{"compound": "cubic Gd₂Sn₂O₇", "space_group": "Fd3̄m, no. 227", "method": "r²SCAN", "compression modulus [GPa]": 185, "observed": "bulk modulus 193 GPa (polycrystal, ultrasonic resonance)"}
{"compound": "monoclinic GeSi₁₁C₁₂", "space_group": "Pm, no. 6", "method": "r²SCAN", "compression modulus [GPa]": 225}
{"compound": "hexagonal WRe₂C₂", "space_group": "P6₃/mmc, no. 194", "method": "r²SCAN", "compression modulus [GPa]": 416}
{"compound": "ScSbS3", "space_group": "Pnma", "method": "r2SCAN+D4", "compression modulus [GPa]": 37}
{"compound": "monoclinic SrAg₆Al₄Ge₂O₁₂", "space_group": "Cm, no. 8", "method": "r²SCAN", "compression modulus [GPa]": 134}
{"compound": "Ag3Pb2Ge3As6", "space_group": "I-43m", "method": "r²SCAN", "compression modulus [GPa]": 59}
{"compound": "rhombohedral MgScN₂", "space_group": "R3̄m, no. 166", "method": "r²SCAN", "compression modulus [GPa]": 164}
{"compound": "orthorhombic Cs₂ZrO₃", "space_group": "Cmcm, no. 63", "method": "r2SCAN+rVV10", "compression modulus [GPa]": 51}
{"compound": "tetragonal Sc₄NbOs₄Rh", "space_group": "P4/m, no. 83", "method": "r²SCAN", "compression modulus [GPa]": 189}
{"compound": "Ni5Ag7Zn2Al2Ge2", "space_group": "P4/mmm", "method": "r²SCAN", "compression modulus [GPa]": 129}
{"compound": "orthorhombic NOF", "space_group": "P2₁2₁2₁, no. 19", "method": "r2SCAN+rVV10", "compression modulus [GPa]": 11}
{"compound": "monoclinic Te₇S₂", "space_group": "C2, no. 5", "method": "r2SCAN+rVV10", "compression modulus [GPa]": 19}
{"compound": "Sc4N3", "space_group": "C2/c", "method": "r²SCAN", "compression modulus [GPa]": 159}
{"compound": "Rh5Ge3", "space_group": "Pbam", "method": "r²SCAN", "compression modulus [GPa]": 183}
{"compound": "La2InO", "space_group": "P4/nmm", "method": "r²SCAN", "compression modulus [GPa]": 59}
{"compound": "tetragonal Ca₃SnTe₄", "space_group": "P4/mmm, no. 123", "method": "r2SCAN+rVV10", "compression modulus [GPa]": 43}
{"compound": "cubic Co₃Cu", "space_group": "Pm3̄m, no. 221", "method": "r²SCAN", "compression modulus [GPa]": 196}
{"compound": "monoclinic Ba₃Mo₂O₈", "space_group": "C2/c, no. 15", "method": "r2SCAN+U", "compression modulus [GPa]": 58}
{"compound": "cubic LiTiPdIn", "space_group": "F4̄3m, no. 216", "method": "r²SCAN", "compression modulus [GPa]": 115}
{"compound": "HfW2O8", "space_group": "Cmmm", "method": "r2SCAN+rVV10", "compression modulus [GPa]": 173, "observed": "HfW2O8 (α, P213): bulk modulus 69 GPa (298 K)"}
{"compound": "orthorhombic Al₂GeO₅", "space_group": "Cmcm, no. 63", "method": "r²SCAN", "compression modulus [GPa]": 217}
{"compound": "monoclinic Cr₂O₃", "space_group": "C2/m, no. 12", "method": "r2SCAN+U", "compression modulus [GPa]": 152, "observed": "Cr2O3 (R-3c): bulk modulus 234 GPa"}
{"compound": "Ni4MnO5", "space_group": "R-3m", "method": "r2SCAN+U", "compression modulus [GPa]": 201}
{"compound": "orthorhombic TiTaWSb", "space_group": "Pmmm, no. 47", "method": "r²SCAN", "compression modulus [GPa]": 198}